Calculated properties

[DFT-r2SCAN] LiHg2BSe4 (I-4, #82), -3% (001) biaxial strain: strain along the (001) plane normal = 3.581 %
[DFT-PBEsol] SrZrPb2O7 (C2) (remark: doubtful): ⟨ε∞⟩ = 6.480, orientationally averaged refractive index in the long-wavelength limit = 2.546
[DFT-HSE06] PbRuTeO6 (P312, #149), P = 5 GPa: calculated bandgap = 1.71 eV
[GW (G0W0@PBEsol)] Sr2Ta2O7 (Cmcm, #63), applied [100]–[001] shear of +3.38%: calculated bandgap = 4.62 eV; vs experiment: unstrained Sr2Ta2O7 (Cmcm): band gap 4.5 eV
[DFT-HSE06] BaRh2GeAs (Fmm2, #42): near-Fermi-level density of states (DOS, window half-width ≈ 0.4 eV) = 0.353 states/eV per atom
[DFT-PBEsol] YAuAg (Cmcm, #63): lowest optical phonon frequency at Γ (imaginary shown as negative) = 63.59 cm^-1, electron-phonon coupling parameter = 0.358, mean free path le of conduction electrons at 300 K = 8.170 nm
[DFT-HSE06] Cu3AsS4 (I-42m, #121), ε_[100] = +2%, uniaxial: energy relative to the unstrained structure = 1.325 meV/atom, uniaxial stress σ (positive in tension) = 1.169 GPa
[DFT-r2SCAN] InAl2P2Sb (Cm), +1.2% uniaxial strain along [100] (remark: without LO-TO splitting): top zone-centre optical mode = 427 cm^-1
[DFT-r2SCAN] Ga4AlPAs4 (R3m), -0.75% biaxial strain in the (0001) plane: energy relative to the unstrained structure = 1.413 meV/atom, average in-plane stress (σxx + σyy)/2 (tensile > 0) = -1.373 GPa
[DFT (LDA)] AgCu2AsSe4 (Pmn21, #31) (remark: doubtful: it includes the strain energy of another functional's geometry): formation energy = -0.08 eV/atom
[HISS+SOC] ordered In0.75Ga0.25Se0.25S0.75 (Pm, #6), -2% (001) biaxial strain: volume = 24.4 Å3/atom
[vdW-DF] ordered In0.5Ga0.5Se (P3m1, #156), applied [11-20]–[0001] shear of +1.5%: calculated lowest direct band-gap energy E_dir = 0.228 eV
[HISS+SOC] Ba2HgSOBr2 (Cm, #8): electron effective mass m* = 0.56 m0
[GW (G0W0@r²SCAN)] ordered Na0.5Li0.5AuF4 (C2/m, #12), +3.6% (001) biaxial strain: calculated bandgap = 6.76 eV
[DFT-PBEsol] ZrTa2Nb2 (C2/m, #12): Debye temperature from elastic constants = 236.1 K
[r²SCAN+D3(BJ)] InS (R-3m, #166), -1% (0001) biaxial strain: a = 3.837 angstrom, c-axis lattice parameter = 24.61 angstrom, D_calc = 4.665 g/cm³, mean nearest-neighbour (NN) spacing = 2.513 angstrom, shortest In–X distance (X in the first shell) = 2.513 angstrom, maximum first-shell bond length around indium = 2.789 angstrom; vs experiment: unstrained InS (Pnnm): density 5.18 g/cm³
[DFT-HSE06] ordered In0.5Ga0.5As (Pmn21, #31): calculated bandgap = 0.65 eV; vs experiment: In0.5Ga0.5As (alloy, F-43m): band gap 0.81 eV
[DFT-PBEsol] CaPt2Zn3 (P6/mmm, #191): elastic constant C33 = 251.4 GPa, elastic constant C44 = 49.86 GPa, direction-averaged Drude plasma frequency = 6.212 eV, free-carrier plasma energy in the ab plane = 4.883 eV, bare c-axis plasma frequency ωp,c = 8.250 eV, ⟨ρλ⟩ (orientational average) = 11.46 10⁻¹⁶ Ω m²
[PBEsol0] ordered Mg0.25Zn0.75S (P-4m2, #115): calculated bandgap = 4.10 eV; vs experiment: Mg0.25Zn0.75S (alloy, P63mc): band gap 3.95 eV (film, 300 K, optical transmission)
[r²SCAN+SOC] CaIn2PbBr6 (R3, #146): volume = 36.9 Å3/atom
[DFT-PBEsol] GaS (Pnnm, #58), uniaxial [100] strain of +2%, laterally clamped: static k value = 11.3; vs experiment: unstrained GaS (P63/mmc): static permittivity 8.63 (average over crystal directions)
[DFT-PBEsol] InFeB2O6 (R-3), +2% uniaxial strain along [11-20] (remark: not the ground state): lowest optical phonon frequency at Γ (imaginary shown as negative) = 168.0 cm^-1
[DFT-PBEsol] TiMoCo6 (P4/mmm, #123): calculated bandgap = 0.00 eV
[MACE-MPA-0 (machine-learned potential)] YLuTa2O8 (C2, #5): volume = 12.3 Å3/atom